{"compound": "Zr2PtPdGe2", "space_group": "P-6m2, #187", "method": "DFT-PBEsol", "calculated density [g cm⁻³]": 10.33, "mean NN distance [angstrom]": 2.670, "length of lattice vector a [angstrom]": 4.383, "length of lattice vector c [angstrom]": 6.077, "mean Ge-site bond distance (CN = 3) [angstrom]": 2.530}
{"compound": "SrIn3", "space_group": "R-3m", "method": "PET-OMat-S (machine-learned potential)", "remark": "doubtful: it relaxed to a cell whose proportions differ from the given one's by over 8%", "compression modulus [GPa]": 28}
{"compound": "TaV2Ge6", "space_group": "C222, #21", "method": "hybrid DFT (HSE06)", "remark": "doubtful: it includes the strain energy of another functional's geometry", "E_form [eV per atom]": -0.20}
{"compound": "TeO3", "space_group": "R-3c", "system": "+3% uniaxial strain along [0001], other dimensions held", "method": "DFT-PBEsol", "calculated E_g (direct) [eV]": 1.109}
{"compound": "Ca2RhLiN", "space_group": "P4/mmm, #123", "method": "DFT (LDA)", "average DOS within approximately ±0.2 eV of the Fermi level [states/eV per atom]": 0.501}
{"compound": "LiTiCu4", "space_group": "F-43m", "method": "LAK", "average DOS within approximately ±0.2 eV of the Fermi level [states/eV per atom]": 0.692}
{"compound": "Cs6OTe2", "space_group": "Fm-3m, #225", "method": "MACE-MPA-0 (machine-learned potential)", "longitudinal wave velocity of the polycrystalline aggregate [km s⁻¹]": 2.008, "transverse elastic wave velocity in the polycrystal [km s⁻¹]": 0.934, "Debye temperature derived from elastic moduli [K]": 88.41}
{"compound": "GdCo2Si2", "space_group": "I4/mmm, #139", "method": "PBEsol+SOC", "net magnetization [μ_B/atom]": 0.00}
{"compound": "zinc blende gallium monoarsenide", "method": "GFN1-xTB (tight binding)", "remark": "without LO-TO splitting", "maximum zone-center phonon frequency (no LO-TO splitting) [1/cm]": 213, "experiment": "highest zone-centre phonon = 269 cm⁻¹ (far-infrared ellipsometry)"}
{"compound": "Ca2Sn3PbTe6", "space_group": "C2, #5", "method": "optB88-vdW", "remark": "doubtful: it includes the strain energy of another functional's geometry", "E_form [eV per atom]": -0.80}
{"compound": "strontium disilicide", "space_group": "P-3m1, #164", "method": "DFT (r2SCAN)", "E_form [eV per atom]": -0.42, "experiment": "SrSi2 (I41/amd): formation enthalpy = -120.9 kJ/mol (298 K, Knudsen effusion mass spectrometry and weight loss)"}
{"compound": "Ag2LiAsSe4", "space_group": "I-4, #82", "method": "r²SCAN+D3(BJ)", "E_form [eV per atom]": -0.33}